Crystal; Space group; System; Method; Remark; Result; expt.
Na2CaSiSTe3; Cm; -; PBEsol; -; CBM effective mass 0.47 m_0; -
Mg4PbSeTe4; I4/mmm; -; HISS; -; calculated energy band gap 1.1 eV; -
tetragonal yttrium dicarbide; I4/mmm; (001) in-plane biaxial strain of +2%; HSE06; -; calculated energy band gap 0.0 eV; unstrained YC2 (CaC2 type (C11a), body-centred tetragonal, I4/mmm): band gap 0 eV (a metal, no gap)
bcc tungsten; -; [110] axis strained uniaxially by +2.25%; spline MEAM (force field); -; volume 16 Å^3/atom; unstrained W (Im-3m): volume 15.85 Å³/atom (diffraction)
VMoSi; Ima2; -; r2SCAN; -; ΔEf -0.4 eV/atom; -
magnesium metaborate; Cccm; -; r2SCAN; without LO-TO splitting; highest Γ-point phonon frequency 1268 cm^-1; -
ordered NiGa0.5Al0.5; P4/mmm; -; PBEsol+DMFT; -; "maximum dynamically screened moment of a d shell in the paramagnetic state 0.039 μ_B; maximum instantaneous local moment of a d shell 0.942 μ_B; quasiparticle mass renormalisation 1.176"; -
SnGe2SiO8; C2/m; -; LDA; doubtful: it includes the strain energy of another functional's geometry; ΔEf -2.3 eV/atom; -
CrMoIr8; P4/m; -; PBEsol; -; ΔEf -0.1 eV/atom; -
PtSnTe4; P2/m; -; MGGAC; -; calculated energy band gap 0.0 eV; -
Fe5Ga; Cmmm; -; LDA; -; "average DOS within approximately ±0.2 eV of the Fermi level 0.951 states/eV per atom; spin polarisation in the vicinity of the Fermi level -16.67 %; maximum atom-resolved spin moment 2.310 μ_B"; -
ordered Sn0.25Si0.75S2; P-4; -; PBEsol; -; "VRH shear modulus G 15.62 GPa; VRH-averaged elastic modulus E 38.22 GPa; maximum phonon frequency at Γ (simulation cell) 564.6 cm^-1; mixing energy relative to SiS2 and SnS2 in the I-42d structure -3.511 meV/atom; Poisson's ratio (Hill) 0.224; vL (polycrystal) 3.992 km/s"; -
LiSe8; C2/m; -; rVV10; -; average DOS within approximately ±0.4 eV of the Fermi level 0.292 states/eV per atom; -
ordered Sn0.375Ge0.625; R3m; -; optB86b-vdW; -; average DOS within approximately ±0.2 eV of the Fermi level 0.114 states/eV per atom; -
3R-molybdenum(IV) sulfide; -; +3.6% [1-100]/[0001] shear strain; LDA; without LO-TO splitting; highest Γ-point phonon frequency 470 cm^-1; unstrained MoS2 (P63/mmc): highest zone-centre phonon 470 cm⁻¹ (300 K, infrared reflectivity)
Ag2BaP2; I4/mmm; -; r2SCAN; -; average DOS within approximately ±0.2 eV of the Fermi level 0.204 states/eV per atom; -